| formula | space group | theory | remark | result | experimental value |
|---|---|---|---|---|---|
| orthorhombic silver sulfate | - | vdW-DF2 | - | cell length a 5.844 angstrom; length of lattice vector b 11.304 angstrom; lattice parameter c 12.818 angstrom | a = 5.796, b = 10.224, c = 12.667 Å (diffraction, on the paper's own axes) |
| tetragonal scheelite bismuth vanadate | - | HSE06+D3 | - | cell length a 5.074 angstrom; lattice parameter c 11.517 angstrom | a = 5.147, c = 11.722 Å (tetragonal scheelite type) |
| B4C | Cm | r2SCAN+D3 | - | bulk modulus 248 GPa | B4C (rhombohedral, R-3m): bulk modulus 254 GPa (298 K) |
| B2 HfCo | Pm-3m | PBE | - | volume 16 Å³ per atom | volume 15.84 Å³/atom (diffraction) |
| hexagonal yttrium manganite | P6_3cm | HSE06+D3 | - | spin moment per Mn atom 3.22 μ_B | ordered moment 2.9 μB (hexagonal, for Mn, 30 K, neutron powder diffraction) |
| rocksalt calcium sulfide | Fm-3m | AM05 | - | zone-centre transverse optical phonon frequency 223 cm-1 | zone-centre TO phonon 229 cm⁻¹ |
| lanthanum phosphate | P2_1/c | RPBE | - | electronic contribution to the dielectric constant 3.49 | - |
| Mn2Mo3O8 | P6_3mc | BLYP | - | volume 12 Å³ per atom | volume 11.48 Å³/atom (293 K, diffraction) |
| hcp technetium | P6_3/mmc | r2SCANh | - | bulk modulus 335 GPa | bulk modulus 281 GPa |
| cubic cesium sodium iron chloride | - | r2SCAN | in its own antiferromagnetic order | net magnetization 0.0 μ_B/atom | - |
| alpha-Sr3(PO4)2 | R-3m | HSE06 | - | effective isotropic shear modulus μ 42.6 GPa; Young's modulus (isotropic average) 110 GPa; isotropic Poisson ratio ν 0.294; elastic constant C11 146 GPa; elastic constant C12 64.6 GPa; elastic constant C13 49.8 GPa | - |
| potassium disilicate | Cc | PET-OMATPES (a learned potential that was trained on r2SCAN), at its own relaxed structure and not DFT's | - | volume 15 Å³ per atom | volume 15.15 Å³/atom (150 K, diffraction) |